rhombohedral pentasilver orthoperiodate (Ag₅IO₆) (space group R3̄c) | rVV10 | cell volume per atom: 14.2 A^3/atom [measured: volume 13.63 Å³/atom (diffraction)]
Na2B8O13 (space group P21/c) | revPBE+D3 | cell volume per atom: 10.7 A^3/atom [measured: volume 10.70 Å³/atom (diffraction)]
hcp Ho (space group P63/mmc) | revPBE+D3 | cell volume per atom: 30.1 A^3/atom [measured: volume 31.12 Å³/atom (diffraction)]
scheelite-type CaMoO4 (space group I41/a) | HSE06+D3 | cell volume per atom: 12.6 A^3/atom [measured: volume 12.98 Å³/atom (diffraction)]
cubic chromium metal (Cr) (space group Im3̄m) | DFT (LDA) | cell volume per atom: 10.8 A^3/atom [measured: volume 11.99 Å³/atom (diffraction)]
orthorhombic RbSb (space group P2₁2₁2₁) | PBE0 | cell volume per atom: 43.7 A^3/atom [measured: volume 42.17 Å³/atom (diffraction)]
orthorhombic palladium(II) iodate (Pd(IO₃)₂) (space group Pbca) | LAK | cell volume per atom: 15.7 A^3/atom [measured: volume 14.76 Å³/atom (293 K, diffraction)]
B1 dysprosium monoarsenide | vdW-DF-cx | cell volume per atom: 23.7 A^3/atom [measured: volume 24.14 Å³/atom (diffraction)]
FeB-type NiY | DFT (PBEsol) | cell volume per atom: 19.4 A^3/atom [measured: volume 20.34 Å³/atom (diffraction)]
T′-neodymium copper oxide | r2SCAN0 | cell volume per atom: 13.5 A^3/atom [measured: volume 13.57 Å³/atom (293 K, diffraction)]
orthorhombic Sn₃ZnCs₂Se₈ (space group P2₁2₁2₁) | BEEF-vdW | cell volume per atom: 37.0 A^3/atom [measured: volume 32.44 Å³/atom (293 K, diffraction)]
wurtz-stannite GaCd₂AgS₄ | optB88-vdW | cell volume per atom: 23.9 A^3/atom [measured: volume 23.30 Å³/atom (293 K, diffraction)]
monticellite (calcium magnesium orthosilicate) | vdW-DF3-opt2 | cell volume per atom: 12.2 A^3/atom [measured: volume 12.24 Å³/atom (diffraction)]
monoclinic Ba₂B₆O₁₃H₄ (space group P2₁) | vdW-DF2 | cell volume per atom: 10.5 A^3/atom [measured: volume 9.86 Å³/atom (296 K, diffraction)]
DGG garnet | PBE0 | cell volume per atom: 11.6 A^3/atom [measured: volume 11.65 Å³/atom (300 K, diffraction)]
caesium-I | DFT (LDA) | cell volume per atom: 95.7 A^3/atom [measured: volume 110.45 Å³/atom (5 K, diffraction)]